DFT results

r2SCAN run on (103)-oriented LiOs4Ta3 surface (I4/mmm, No. 139) finished: workfunction = 4.1 eV
r2SCAN run on (131)-oriented Ge3Y surface (Cmcm, No. 63) finished: surface formation energy = 0.9 J m-2
r2SCAN run on Ge2Na2O3 (I2_13, No. 199) finished: rigidity modulus = 28 GPa, elastic modulus (E) = 68 GPa
r2SCAN run on AsHf9Sc3Te23 (P31m, No. 157) finished: enthalpy of formation = -1.0 eV/atom
PBEsol run on B5BiHf3 (P-6m2, No. 187) finished: volume per atom = 13 Å^3/atom
r2SCAN+rVV10 run on Cu3Ge5P6 (I-43m, No. 217) finished: total magnetic moment per atom = 0.0 μB per atom
r2SCAN run on (01-12)-oriented Hf2NZr6 surface (P-3m1, No. 164) finished: workfunction = 3.7 eV
r2SCAN run on Be50C19N8 (P-31m, No. 162) finished: crystal density = 2.52 g/cm^3, energy above the convex hull of competing phases = 32 meV/atom, cohesive energy (E_coh) = 5.33 eV/atom
r2SCAN run on BCo16Fe8Sn7 (Fm-3m, No. 225) finished: volume per atom = 13 Å^3/atom
r2SCAN+rVV10 run on Gd3La (P6_3/mmc, No. 194) finished: enthalpy of formation = 0.0 eV/atom
r2SCAN+rVV10 run on MoO5V (P4/n, No. 85) finished: crystal density = 4.22 g/cm^3, energy above the convex hull of competing phases = 4 meV/atom, cohesive energy (E_coh) = 5.94 eV/atom
r2SCAN run on BIr2 (Pnnm, No. 58) finished: enthalpy of formation = -0.1 eV/atom
HSE06 run on NaBaHfSbO6 (P42/nnm) finished: computed smallest direct gap = 5.34 eV, crystal density = 6.95 g/cm^3, energy above the convex hull of competing phases = 24 meV/atom
r2SCAN run on (10-11)-oriented α-CW surface finished: surface formation energy = 4.0 J m-2 [measured: CW (P-6m2): mean surface energy = 2.8 J/m²]
r2SCAN+rVV10 run on AlF7Pt (P2_1/c, No. 14) finished: crystal density = 5.75 g/cm^3, energy above the convex hull of competing phases = 45 meV/atom, cohesive energy (E_coh) = 4.29 eV/atom
r2SCAN+U run on BaMnO2 (P3_121, No. 152) finished: crystal density = 5.31 g/cm^3, energy above the convex hull of competing phases = -2 meV/atom
r2SCAN run on SnWO4 (Pnma) finished: volume per atom = 19 Å^3/atom [measured: SnWO4 (Pnna): volume = 13.65 Å³/atom (diffraction)]
HSE06 run on GaB2N3 (Cmc21) finished: computed smallest direct gap = 6.65 eV, computed SOC-corrected band gap = 6.55 eV, crystal density = 5.04 g/cm^3, energy above the convex hull of competing phases = 204 meV/atom
r2SCAN run on MoPt2-type Pt2V finished: total magnetic moment per atom = 0.0 μB per atom
r2SCAN run on (001)-oriented Ge3O8Pt surface (C2/m, No. 12) finished: surface formation energy = 1.5 J m-2
r2SCAN run on Ir2PrZr2 (I4/mmm, No. 139) (remark: 4f moments left out) finished: total magnetic moment per atom = 0.0 μB per atom
PBEsol run on BC24N7Zr32 (P4/mmm, No. 123) finished: compression modulus = 242 GPa
r2SCAN run on Al2Fe4TiW (R3m, No. 160) finished: volume per atom = 13 Å^3/atom
r2SCAN run on (001)-oriented AlLi5Te4 surface (P2_1/m, No. 11) finished: E_vac − E_VBM = 4.9 eV
r2SCAN run on (001)-oriented BCo4Ge surface (Pnma, No. 62) finished: r2SCAN-calculated energy of nondissociative adsorption of H2O = -0.61 eV
r2SCAN run on In2Ni21P6 (Fm-3m, No. 225) finished: crystal density = 8.23 g/cm^3, energy above the convex hull of competing phases = -15 meV/atom, cohesive energy (E_coh) = 4.65 eV/atom, DOS at the Fermi level = 0.39 per eV per atom
HSE06 with spin-orbit coupling where it matters, averaged at 300 K, over all directions run on GaTe2Tl (C2/c, No. 15), carriers: holes finished: HSE06 mean hole effective mass mh* = 0.32 m₀ [measured: GaTe2Tl (I4/mcm): hole mass = 0.73 m_e (Hall effect analysis)]
r2SCAN run on Ba2Bi6O27SrTa6 (Immm, No. 71) finished: total magnetic moment per atom = 0.0 μB per atom
r2SCAN run on HfZrMnFeSi2 (Pmc21) finished: mean energy for a set of vacant lattice sites = 2.65 eV
r2SCAN+rVV10 run on TlHg3TiTa3O14 (R-3m) finished: rigidity modulus = 74 GPa, elastic modulus (E) = 196 GPa
r2SCAN run on InAl4N5 (Cmc21) finished: volume per atom = 11 Å^3/atom
r2SCAN run on (100)-oriented Ba4Be4Ge19 surface (I-43m, No. 217) finished: surface formation energy = 1.0 J m-2